First-principles data

We ran DFT (PBEsol) on Al3As2Sb (I-4m2, No. 119) (remark: without LO-TO splitting) and found that its ω_max(Γ) is 366 1/cm. We ran GLLB-SC on MgGa2S3Se (P1) and found that its calculated minimum direct energy gap is 4.324 eV. We ran DFT-LDA on Sc2Ti4C3 (C2/m, No. 12) and found that its calculated band gap E_g is 0.0 eV. We ran HSE06+BSE on KNa2VO4 (I-42m, No. 121) (under an applied pressure of 2.5 GPa) and found that its E_B of the lowest-lying direct exciton is 2.681 eV, its energy of the first bright exciton is 3.198 eV and its refractive index at 589 nm including excitonic effects is 1.841. We ran PET-OMat-S (machine-learned potential) on La2PtPdP2 (P-6m2, No. 187) (+2% isotropic strain within the (0001) plane) (remark: without LO-TO splitting) and found that its ω_max(Γ) is 236 1/cm. We ran SOGGA on TaIrAl (I4mm, No. 107) and found that its electronic density of states near the Fermi level (within about 0.2 eV) is 0.602 states/eV per atom, its mean Fermi speed is 4.137 10⁵ m/s, its direction-averaged Drude plasma frequency is 4.581 eV, its bare in-plane plasma frequency ω_p,ab is 4.219 eV, its intraband plasma energy for polarisation parallel to the c axis is 5.230 eV and its bulk resistivity × MFP, directional mean is 11.18 10⁻¹⁶ Ω m². We ran DFT-LDA on ZrTiS4 (P-3m1) (-0.75% biaxial strain in the (0001) plane) and found that its strain energy is 1.542 meV/atom and its avg. in-plane stress (+ = tension) is -1.363 GPa. We ran r2SCAN meta-GGA on Mg4CdZnSe6 (P2/m, No. 10) and found that its direction-averaged hole mass m_h (harmonic mean) is 0.948 m₀. We ran HSE06 hybrid DFT on CaGe2O5 (P-1) (remark: without LO-TO splitting) and found that its ω_max(Γ) is 887 1/cm. We ran r2SCAN meta-GGA on In3Ga2AlN6 (P3m1) (remark: without LO-TO splitting) and found that its ω_max(Γ) is 786 1/cm. When TiGaSi (Cmcm, No. 63) (-2.4% isotropic strain within the (001) plane) is calculated with HISS, the calculated band gap E_g is 0.0 eV. When ScAl3GeO8 (Cm, No. 8) is calculated with r2SCAN meta-GGA (remark: doubtful: the cell and its end members may not have kept one structure), the mixing enthalpy with respect to C2/m Al4GeO8 and C2/m Sc4GeO8 is 9.728 meV/atom. We ran r2SCAN meta-GGA on SrSnZnSb2 (Cmc21) (on the lattice of BaSnZnSb2) and found that its calculated band gap E_g is 0.0 eV. When BiVO4 (I41/amd) is measured, the highest zone-centre phonon is 858 cm⁻¹ (Raman). When tetragonal zircon BiVO4 (I41/amd) is calculated with MACE-MPA-0 (machine-learned potential) (remark: without LO-TO splitting), the ω_max(Γ) is 866 1/cm. When Ag2CuAsTe4 (I-4) (-1% biaxial strain in the (110) plane) is calculated with DFT (PBEsol), the electronic density of states near the Fermi level (within about 0.2 eV) is 0.328 states/eV per atom, the strain energy is 1.249 meV/atom and the avg. in-plane stress (+ = tension) is -0.705 GPa. When Fr2LuAgBr6 (Fm-3m, No. 225) is calculated with r²SCAN+SOC, the volume per atom is 35 A^3/atom. When NaLi2YP2 (P-3m1, No. 164) is calculated with DFT (PBEsol) (remark: without LO-TO splitting), the ω_max(Γ) is 446 1/cm. We ran r2SCAN meta-GGA on Cs2LiInF6 (P-3m1) (remark: without LO-TO splitting) and found that its ω_max(Γ) is 521 1/cm. We ran r2SCAN meta-GGA on MgCdSe2 (P-4m2, No. 115) and found that its polycrystalline shear wave velocity is 1.923 km/s and its Debye temperature derived from elastic moduli is 213.4 K. When TiTaNb2Ge2 (P4mm, No. 99) is calculated with r2SCAN meta-GGA, the unit-cell parameter a is 3.746 Å, the c is 7.268 Å, the mass density is 9.116 g cm⁻³, the mean NN distance is 2.625 Å and the average bond length from Ti to its 5 closest atoms is 2.698 Å. When Rb2MnF4 (I4/mmm) is calculated with r2SCAN meta-GGA, the magnetic moment is 0.0 μB per atom. When LiAlO2 (P41212) is measured, the volume is 10.43 Å³/atom (345 K, diffraction). We ran DFT (PBEsol) on LiAlO2 (I41/amd) and found that its volume per atom is 8 A^3/atom. When CsScSTe (R3m, No. 160) is calculated with r2SCAN meta-GGA, the mass density is 4.567 g cm⁻³, the mean NN distance is 2.945 Å, the unit-cell parameter a is 4.093 Å, the c is 25.37 Å and the mean bond length between the Sc site and its 6 nearest neighbours is 2.805 Å. In the lab, unstrained LaTaO4 (monoclinic P21/c) shows a static permittivity of 21.2 (ceramic, 300 K, infrared reflectivity fit). We ran DFT (PBEsol) on orthorhombic LaTaO4 (+2% uniaxial strain parallel to [010]) and found that its static relative permittivity is 47.